First-principles data

| Compound | Symmetry | Case | Method | Remark | Result | expt. |
|---|---|---|---|---|---|---|
| Mg2Cd2ZnHgTe6 | C2 | - | r2SCAN+rVV10 | - | computed largest energy gap near the Fermi level 1.383 eV; computed energy gap between occupied and unoccupied states 1.383 eV | - |
| ordered Ga0.5Al0.5P | R3m, no. 160 | neutral aluminum-on-gallium antisite defect, 28-atom cell, from the pure elements | LDA | doubtful: it includes the strain energy of another functional's geometry | E_f -0.45 eV | - |
| W3MoS5Te2Se | Pm, no. 6 | - | HSEsol | doubtful: it includes the strain energy of another functional's geometry | formation energy referenced to the Pm phases of W3MoS5Se3 and W3MoS5Te3 5.550 meV per atom | - |
| In2NAs | P3m1, no. 156 | oxygen substitutional on nitrogen, 1 in 9 | GGA-PBEsol | - | density of states N(E) averaged over approximately E_F ± 0.4 eV 0.200 states/eV per atom | - |
| YScAl2N4 | P1, no. 1 | - | GGA-PBEsol | - | avg. distance from Al to its 6 NNs 2.171 angstrom | - |
| ordered Sn0.5Ge0.5O2(001) slab | P2_1/c, no. 14 | 10.2 Å film | GGA-PBEsol | - | CBM depth below vacuum 6.36 eV | - |
| sellaite (MgF2) | - | - | LDA | doubtful: it includes the strain energy of another functional's geometry | heat of formation -3.76 eV atom⁻¹ | formation enthalpy -264 kcal/mol (298 K) |
| 2H-PbI2 | - | 2D slab, 1 layer | LDA | - | electron effective mass 0.25 m₀ | - |
| ordered Ge0.75Si0.25 | P1, no. 1 | - | GGA-PBEsol | - | a-axis length 3.973 angstrom; lattice constant b 7.944 angstrom; unit-cell edge length c 8.885 angstrom | - |
| Bi2Sb2SeTe5 | C2/m, no. 12 | - | PBE+D3(BJ) | - | a-axis length 20.09 angstrom; lattice constant b 4.288 angstrom; unit-cell edge length c 7.423 angstrom; ρ_calc 7.213 g/cm^3; mean nearest-neighbor separation 3.027 angstrom; lattice angle β of the conventional cell 96.90 deg | - |
| ordered Sn0.1Ge0.1Si0.8 | P1, no. 1 | - | GGA-PBEsol | - | ρ_calc 3.219 g/cm^3; mean nearest-neighbor separation 2.379 angstrom; a-axis length 5.563 angstrom; lattice constant b 6.804 angstrom; unit-cell edge length c 6.806 angstrom; avg. distance from Ge to its 4 NNs 2.404 angstrom | - |
| InAlPAs(010) slab | Pm, no. 6 | 6.1 Å film | PBE0@PBE | - | CBM depth below vacuum 4.35 eV | - |
| WMoSe4 | Pmma | sheet, 4 layers | optB88-vdW | - | CBM depth below vacuum 4.20 eV | - |
| MgSnAs2 | R3m | Te substituting for As (next to 3 Mg and 1 Sn), 1 in 14 | GGA-PBEsol | - | substitutional energy -0.46 eV | - |
| WSSe | P-3m1 | sheet, 5 layers | PBE+D3(BJ) | doubtful | CBM depth below vacuum 3.62 eV | - |
| SnC | P6_3mc, no. 186 | neutral tin-on-carbon antisite defect (site 1 of 3), 36-atom cell | GGA-PBEsol | - | average outward movement of the atoms coordinating the defect site 0.380 angstrom; largest displacement magnitude among host-lattice atoms 0.381 angstrom | - |
| Sn2GeTe4Se2 | - | 2D slab | r2SCAN+D3(BJ) | - | workfunction 5.36 eV | - |
| ordered SnS1.25Se0.75 | Pm, no. 6 | 2D slab, 1 layer | PBE+D3(BJ) | - | heat of formation -0.40 eV atom⁻¹ | - |
| SrCaSTe | R3m | (11-20) surface, 4.4 Å film | GGA-PBE | - | ionisation energy 4.76 eV | - |
| B2 HfCo | - | - | PET-OMat-S (machine-learned potential) | - | heat of formation -0.40 eV atom⁻¹ | formation enthalpy -85.6 kJ/mol (298 K, direct synthesis calorimetry) |
| GaFeO3 | R32, no. 155 | indium substitutional on gallium, 1 in 8 | GGA-PBE | not the ground state | computed largest energy gap near the Fermi level 0.289 eV | undoped GaFeO3 (Pna21): band gap 2.7 eV (approximate value, photocatalyst powder) |
| ZrRuP | Pnma | (010) surface, 7.7 Å film | r²SCAN | - | density of states N(E) averaged over approximately E_F ± 0.2 eV 0.641 states/eV per atom | - |
| PtNiGe2(010) slab | Pmc2_1, no. 26 | 6.0 Å film | GGA-PBEsol | - | mean nearest-neighbor separation 2.390 angstrom; film thickness (nucleus to nucleus) 4.497 angstrom; shortest interatomic distance d_min 2.372 angstrom | - |
| CuPt-ordered GaP0.5As0.5 | - | neutral gallium-site vacancy (next to 1 As and 3 P), 28-atom cell | SCAN | doubtful: the moment doesn't fit the electron count, so bands are partly filled on this k-mesh | net μ_spin per cell 1.653 μB; max. atomic spin moment m_s 0.164 μB | - |